DFT results

Task: estimate the HSE06 result for the neutral Al vacancy (V_Al) (site 2 of 3) in InGa4Al3N8 [Cm, #8] (supercell of 32 atoms).
Answer: mean outward NN displacement Δr around the defect 0.290 Å and maximum host-atom displacement Δr_max 0.368 Å

Q: What does HSE06 give for the Sc4SiTe3 (100) surface [I4/mmm, #139] (14.2 Å thick)?
A: The electronic DOS in a window of about ±0.2 eV centered on the Fermi energy is 0.481 states/eV per atom.

Task: estimate the rev-vdW-DF2 result for the neutral Sn vacancy (V_Sn) (next to 2 S and 4 Te) in HfSnS2Te2 [Cm, #8] (supercell of 36 atoms).
Answer: electronic DOS in a window of about ±0.4 eV centered on the Fermi energy 0.281 states/eV per atom

Task: estimate the PET-OMAD-S (machine-learned potential) result for Hf4Ru3Ir [I4/mmm].
Answer: ΔH_f -0.8 eV/atom

Task: estimate the LC-ωPBE result for a neutral Sn vacancy in Ba2GaSnAs [P-1] (30-atom cell) (remark: doubtful).
Answer: theoretical maximum bandgap in the neighbourhood of the Fermi energy 3.852 eV and theoretical ε(lowest unoccupied) − ε(highest occupied) 3.852 eV

Q: What does SevenNet-0 (machine-learned potential) give for ZrCd3 [Pm-3m, #221]?
A: The cell volume per atom is 22 Å^3/atom.
In experiments on ZrCd3 (P4/mmm), the volume is 20.99 Å³/atom (diffraction).

Q: What does r2SCAN give for Sc2AgAuAl2 [P3, #143]?
A: The ΔH_f is -0.6 eV/atom.

Q: What does HSE06 give for CaRhAsF [P4/nmm, #129]?
A: The electronic DOS in a window of about ±0.2 eV centered on the Fermi energy is 0.344 states/eV per atom.

Q: What does optB86b-vdW give for a two-dimensional (2D) nanosheet of GeGaSbSe [P3m1, #156] (1 layer thick)?
A: The ΔH_f is -0.1 eV/atom.

Q: What does r2SCAN+rVV10 give for a sheet of RhPCl2 [P3m1] (2 layers)?
A: The cleavage energy is 0.3 J/m2.

Q: What does MS-PBEl give for AgCuAl6 [Fm-3m, #225] (remark: doubtful)?
A: The electronic DOS in a window of about ±0.4 eV centered on the Fermi energy is 0.381 states/eV per atom.

Q: What does r2SCAN give for the CmAs (001) surface [Fm-3m, #225] (5.8 Å thick)?
A: The net magnetic moment μ is 3.5 μ_B/atom.

Task: estimate the TM result for a two-dimensional (2D) nanosheet of In2Sb2Se3Te3 [P1, #1] (number of layers: 2) (remark: doubtful).
Answer: WF 5.3 eV

Task: estimate the PBEsol result for the Nb2Rh2InSb (110) surface [I-42d, #122] (4.3 Å thick).
Answer: WF 4.4 eV

Task: estimate the r2SCAN+SOC result for ZrTiAg [I4mm, #107].
Answer: cell volume per atom 19 Å^3/atom

Task: estimate the r2SCAN result for a substitutional Cd impurity at the In site (Cd_In) (site 2 of 3) in In5Ga2Sb7 [F222, #22] (10% Cd doping) (remark: doubtful: the cells may differ in a second way, such as a distortion that only some of them made, so their differences needn't come from the stated change).
Answer: electronic DOS in a window of about ±0.4 eV centered on the Fermi energy 0.393 states/eV per atom

Q: What does HSE06+D3 give for a two-dimensional (2D) nanosheet of PtSSe [C2/m, #12] (number of layers: 3)?
A: The theoretical direct band gap is 1.588 eV.

Task: estimate the r2SCAN result for a substitutional Fe impurity at the Si site (Fe_Si) in wurtz-stannite Cu2HgSiSe4 (sublattice concentration 1/4).
Answer: theoretical maximum bandgap in the neighbourhood of the Fermi energy 0.232 eV and theoretical ε(lowest unoccupied) − ε(highest occupied) 0.000 eV

Task: estimate the PBEsol result for the Ni3In (311) surface [Pm-3m, #221] (6.7 Å thick).
Answer: WF 4.5 eV

Q: What does PBEsol give for the Sc2FePt (110) surface [P4/mmm, #123] (11.2 Å thick)?
A: The WF is 4.0 eV.

Q: What does r2SCAN+rVV10 give for Ti2Ni [Fd-3m]?
A: The electronic DOS in a window of about ±0.4 eV centered on the Fermi energy is 1.224 states/eV per atom.

Task: estimate the PBEsol result for Mg3Gd [Fm-3m, #225] (remark: not the ground state).
Answer: ΔH_f -0.1 eV/atom

Q: What does PBEsol give for In3BN4 [P63mc, #186]?
A: The arithmetic mean of the Voigt and Reuss shear moduli is 77.81 GPa, the Hill-averaged Young's modulus is 202.6 GPa, the elastic stiffness coefficient c11 is 266.7 GPa, the elastic stiffness coefficient c12 is 127.9 GPa and the elastic stiffness coefficient c13 is 101.0 GPa.

Task: estimate the PBEsol result for Rh2NiAl3 [P4/mmm, #123].
Answer: bulk modulus B_0 198 GPa